Simulation summary

compound & space group & system & method & V/N [Å³ per atom] & measured \\
\hline
AuMn$_3$Zn$_2$ & Cmmm & ε_[001] = -0.8%, uniaxial & PBEsol & 13.8 & - \\
InGa3N3Sb & P3m1 & -2% biaxial strain in the (0001) plane & rev-vdW-DF2 & 15.4 & - \\
CGeSi$_{14}$ & P3m1 & - & PET-OMat-S (machine-learned potential) & 19.3 & - \\
GaInN$_2$ & R$\bar{3}$m & - & PBE & 11.4 & - \\
AuScTe$_2$ & R3m & - & PW91 & 33.8 & - \\
magnesium telluride & P6$_4$22 & - & LDA & 29.3 & MgTe (P63mc): volume = 32.42 Å³/atom (diffraction) \\
ReWS$_2$Se$_2$ & P3m1, trigonal & - & PBE+D3(BJ) & 18.1 & - \\
CuZr$_2$ & I4/mmm & - & PBEsol & 18.7 & volume = 19.33 Å³/atom (diffraction) \\